Au₇In₃Sn₂Bi₃ (space group P3m1, trigonal), biaxially strained by -1% in the (0001) plane; DFT (PBE); atomic volume 25.2 Å³ per atom
B2CS (space group R3m); DFT-LDA; atomic volume 8.8 Å³ per atom
PtNiSi₂ (space group Pmn2₁, orthorhombic), using the PtPdSi₂ cell parameters; DFT (PBEsol); D(E) averaged from about 0.2 eV below to about 0.2 eV above E_F 0.327 states/eV per atom
B1 CaO; PET-OMAD-S (machine-learned potential); atomic volume 13.5 Å³ per atom [experiment: volume = 13.91 Å³/atom (diffraction)]
AlB₇N₈ (space group Cm, monoclinic), at a pressure of 2 GPa; r2SCAN+D3(BJ) (remark: doubtful); hole effective mass (harmonic mean over directions) 1.077 m₀
Ag₂Cu₂TeO₆ (space group C2/m, monoclinic); PBEsol+U; largest atomic spin magnetic moment 0.719 μ_B
Mg₂AsBr (space group R3m, rhombohedral), at a pressure of 6 GPa; PET-OMat-S (machine-learned potential); lowest Γ-point phonon frequency excluding acoustic modes (imaginary reported as negative) 50.65 1/cm
Al₂BAs₃ (space group P3m1, trigonal); HSE06@PBE; calculated energy gap 0.95 eV
LaYSc₂O₆ (space group P4/mmm, tetragonal); RPBE; conduction-band effective mass 0.66 m₀
TaNbN2 (space group Imm2); PET-OMat-S (machine-learned potential) (remark: without LO-TO splitting); highest Γ-point phonon frequency 573 1/cm
CuCo2BiO4 (space group C2/m); DFT-LDA (remark: doubtful); D(E) averaged from about 0.2 eV below to about 0.2 eV above E_F 0.352 states/eV per atom
WPt (space group P4/mmm), -4.5% uniaxial strain along [110]; r2SCAN meta-GGA; atomic volume 15.2 Å³ per atom
LiNi₂InF₈ (space group I422, tetragonal); mBJ; largest atomic spin magnetic moment 1.880 μ_B
Fe₆GaBi (space group P6̄m2, hexagonal), moments aligned ferromagnetically; PW91; magnetic moment per atom 1.63 μ_B/atom
Y₂GeSiO₇ (space group Cm, monoclinic), biaxially strained by +0.5% in the (010) plane; DFT (PBE); conduction-band effective mass 0.48 m₀
1T-HfS₂, uniaxial ε_[112̄0] = +2%, ε_⊥ = 0; PBE+D3(BJ); mean nearest-neighbor separation 2.534 Å; shortest S nearest-neighbour distance 2.534 Å; d_max from S to its first coordination shell 2.549 Å